{"formula": "rhombohedral ZnMgSe2", "sg": "R-3m, no. 166", "case": "+3.38% shear strain between [11-20] and [0001]", "xc": "DFT-PBEsol", "calculated electronic band gap [eV]": 0.32}
{"formula": "α-CsHF2", "sg": "I4/mcm", "xc": "HSE06@PBE", "calculated electronic band gap [eV]": 8.71}
{"formula": "zinc-blende GaN", "sg": "F-43m, no. 216", "xc": "r2SCAN+D4", "calculated electronic band gap [eV]": 2.18, "experiment": "band gap 3.3 eV (zincblende, 0 K)"}
{"formula": "wurtzite ZnS", "sg": "P6_3mc, no. 186", "case": "+1% uniaxial strain along [0001]", "xc": "HSE06@PBE", "calculated electronic band gap [eV]": 3.42, "experiment": "unstrained ZnS (2H, P63mc): band gap 3.91 eV (2 K, gap at Gamma)"}
{"formula": "Mg2Si", "sg": "Fm-3m", "case": "-1.6% biaxial strain in the (001) plane", "xc": "r2SCAN+D3(BJ)", "calculated electronic band gap [eV]": 0.33, "experiment": "unstrained Mg2Si (cubic, Fm-3m): band gap 0.77 eV"}
{"formula": "LiZnP", "sg": "F-43m", "case": "-0.5% uniaxial strain along [001]", "xc": "GW (G₀W₀@PBEsol)", "calculated electronic band gap [eV]": 1.73, "experiment": "unstrained LiZnP (F-43m): band gap 2.04 eV (direct)"}
{"formula": "cubic FeVSb", "case": "at 4 GPa", "xc": "GW (G₀W₀@PBE)", "calculated electronic band gap [eV]": 0.47}
{"formula": "trigonal ScGaN2", "sg": "P3m1, no. 156", "xc": "vdW-DF-cx", "calculated electronic band gap [eV]": 2.14}
{"formula": "cubic PdAsS", "sg": "P2_13, no. 198", "case": "on the lattice of NiAsS", "xc": "DFT (LDA)", "calculated electronic band gap [eV]": 0.00}
{"formula": "hexagonal Ru2Si", "sg": "P-62m, no. 189", "case": "on the lattice of Pd2Si", "xc": "DFT-PBE", "calculated electronic band gap [eV]": 0.00}
{"formula": "rock-salt BaTe", "sg": "Fm-3m", "case": "-1% biaxial strain in the (110) plane", "xc": "DFT-PBEsol", "calculated electronic band gap [eV]": 1.37}
{"formula": "rhombohedral Al2Mo3Ti3", "sg": "R32, no. 155", "xc": "DFT-PBEsol", "calculated electronic band gap [eV]": 0.00}
{"formula": "antifluorite Li2Te", "sg": "Fm-3m, no. 225", "xc": "DFT-PBE", "calculated electronic band gap [eV]": 2.49}
{"formula": "K4BeAs2", "sg": "R-3m", "case": "on the lattice of K4BeP2", "xc": "DFT (LDA)", "calculated electronic band gap [eV]": 0.95}
{"formula": "rhombohedral ZnGeN2", "sg": "R-3m, no. 166", "case": "+0.5% biaxial strain in the (0001) plane", "xc": "vdW-DF-C09", "calculated electronic band gap [eV]": 0.71, "experiment": "unstrained ZnGeN2 (Pna21): band gap 3.4 eV (direct)"}
{"formula": "tetragonal TiHfC2", "sg": "P4/nmm, no. 129", "xc": "DFT-r2SCAN", "calculated electronic band gap [eV]": 0.00}
{"formula": "tetragonal MgKAs", "sg": "P4/nmm, no. 129", "xc": "DFT-PBEsol", "calculated electronic band gap [eV]": 1.20}
{"formula": "CdTe", "xc": "HSE06@PBE", "calculated electronic band gap [eV]": 1.43, "experiment": "band gap 1.56 eV (0 K)"}
{"formula": "Ca3PbTe4", "sg": "Pm-3m", "xc": "PW91", "calculated electronic band gap [eV]": 1.28}
{"formula": "InGaN2", "sg": "P-4m2", "xc": "GW (G₀W₀@PBE)", "calculated electronic band gap [eV]": 0.92, "experiment": "In0.5Ga0.5N (alloy, wurtzite, P63mc): band gap 1.75 eV (film, 295 K, optical absorption)"}
{"formula": "InGaAl2P4", "sg": "I-42m", "xc": "HSE06@PBE", "calculated electronic band gap [eV]": 2.33}
{"formula": "zinc-blende BeS", "sg": "F-43m", "xc": "revTPSS", "calculated electronic band gap [eV]": 3.18, "experiment": "band gap 5.5 eV"}
{"formula": "GaSb", "xc": "PBE+D3(BJ)", "calculated electronic band gap [eV]": 0.00, "experiment": "band gap 0.72 eV (sphalerite)"}
{"formula": "tetragonal AlGa2N3", "sg": "I-4m2, no. 119", "xc": "TASK", "calculated electronic band gap [eV]": 3.70, "experiment": "AlGa2N3 (alloy, P63mc): band gap 4.09 eV (film, photoluminescence peak)"}
{"formula": "antifluorite K2Te", "xc": "DFT-PBE", "calculated electronic band gap [eV]": 2.28}
{"formula": "Cu3Au-type Ir3Ti", "xc": "DFT (LDA)", "calculated electronic band gap [eV]": 0.00}
{"formula": "Cs2AgBiCl6 double perovskite", "sg": "Fm-3m", "xc": "DFT (LDA)", "calculated electronic band gap [eV]": 1.39, "experiment": "band gap 2.77 eV (double perovskite)"}
{"formula": "Cu4I3Cl", "sg": "P-43m", "xc": "DFT-PBEsol", "calculated electronic band gap [eV]": 0.90}
{"formula": "hexagonal V2CN", "sg": "P-6m2, no. 187", "xc": "optB88-vdW", "calculated electronic band gap [eV]": 0.00}
{"formula": "wurtzite AlN", "sg": "P63mc", "case": "at 6 GPa", "xc": "GW (G₀W₀@PBEsol)", "calculated electronic band gap [eV]": 6.05, "experiment": "AlN (wurtzite, P63mc) at ambient pressure: band gap 6.2 eV (298 K)"}
{"formula": "AlSb", "case": "+1% biaxial strain in the (001) plane", "xc": "PBE+D3", "calculated electronic band gap [eV]": 1.11, "experiment": "unstrained AlSb (F-43m): band gap 1.6 eV"}
{"formula": "tetragonal Al2GaN3", "sg": "I4/mmm, no. 139", "xc": "DFT-PBEsol", "calculated electronic band gap [eV]": 2.51, "experiment": "Al2GaN3 (alloy, P63mc): band gap 4.87 eV (film, optical transmittance and reflectance)"}